Compound	Symmetry	System	Theory	Remark	Total magnetic moment per atom [Bohr magnetons per atom]	observed
TiVCr2N4	Pmmm, No. 47	-	r²SCAN	-	0.88	-
TiFe2Al	P4/mmm, No. 123	(100) in-plane biaxial strain of -1.5%	PBEsol+SOC	-	0.13	unstrained TiFe2Al (phase not stated): saturation moment per atom = 0.0275 μB (4.2 K)
CrRu2ZnN	P4/mmm, No. 123	-	AM05	-	0.44	-
CoCuAuNi2	P4mm	-1.6% biaxial strain in the (001) plane	PBEsol	-	0.50	-
rhombohedral BiFeO3	-	biaxially strained by +2% in the (11-20) plane, cell otherwise fixed	HISS	-	0.00	BiFeO3 (perovskite): saturation moment per atom = 0.01 μB (in a saturating field, 5 K, weak ferromagnetism of canted antiferromagnet, epitaxial film, SQUID magnetometry)
ScNbMnFe	P42/mmc	-	PBEsol	-	0.12	-
UCoAl	P-62m	+1.5% biaxial strain in the (0001) plane	r²SCAN	doubtful: a reported test of magnetic order or of stability may not show what is said of it	0.52	-
Pt4NiCu5	P4/mmm, No. 123	fixed Pt4AuCu5 cell	OFR2	-	0.06	-
MnAu6Ag2	C2/m, No. 12	(100) in-plane biaxial strain of -2.4%	LDA	-	0.47	-
PtPd3Ni4	I4/mmm, No. 139	-	v2-sregTM	-	0.56	-
FeCo8	I4/mmm, No. 139	-	r²SCAN	-	1.92	-
InCrBF6	P1, No. 1	parallel spin alignment	HSE06	-	0.44	-
SrMnSn3	Pm-3m, No. 221	fixed SrMnGa3 cell	r²SCAN	-	0.42	-
CrBrI2	Ama2, No. 40	-	r2SCAN+rVV10	not the ground state	0.75	-
GdCN2F	Cmcm, No. 63	fixed LaCN2F cell	PBEsol	-	1.40	-
Ca2MnMoO6	I4/m, No. 87	-	PBEsol	doubtful	0.17	-
FePd3	Pmmn, No. 59	parallel spin alignment	LDA	-	1.05	FePd3 (Cu3Au type (L1_2), Pm-3m): saturation moment per atom = 0.975 μB
HfVSnS6	P3m1, No. 156	AFM stacking of FM (10-10) layers	r2SCAN+D3(BJ)	-	0.00	-
CsCl-type CoSi	Pm-3m	+1.6% uniaxial strain along [001], other dimensions held	r²SCAN	-	0.46	-
Pr2Fe2O3Se2	I4/mmm	+1.5% biaxial strain in the (001) plane	v2-sregTM	doubtful: the run may have ended in a false, metastable or unconverged electronic or spin state	1.25	-
CoIr2In3	P-3m1, No. 164	fixed CoNi2In3 cell	r²SCAN	-	0.22	-
CaFeOTe	P21/m	-1% biaxial strain in the (001) plane	r²SCAN	-	0.00	-
Ni12MgSi3	P4/mmm, No. 123	-	WC	-	0.00	-
AuSnCo6In4	P3m1	-	vdW-DF2	-	0.52	-
Co2Ag2Sn3	Amm2, No. 38	-	HSE03	-	0.48	-
V5Te4	I4/m, No. 87	-	HSE06	doubtful	0.11	-
L12-ordered CoPt3	-	(110) in-plane biaxial strain of -1%	r²SCAN	doubtful: the cells may be in different spin or electronic states, so their differences needn't come from the stated change	0.77	unstrained Co0.25Pt0.75 (Pm-3m): saturation moment per atom = 0.61 μB
Ag8Fe	I4/mmm, No. 139	-	PBEsol	not the ground state	0.33	-
CsRbRuCl4Br2	I-4m2, No. 119	-	LDA	-	0.22	-
Zr2Co6B	Fm-3m	-	r²SCAN	-	0.32	-
V5Co6Si	Cmmm, No. 65	-	r²SCAN	-	0.91	-
Mn2CoPd3	Cmmm, No. 65	fixed Mn2CoNi3 cell	SOGGA	-	0.99	-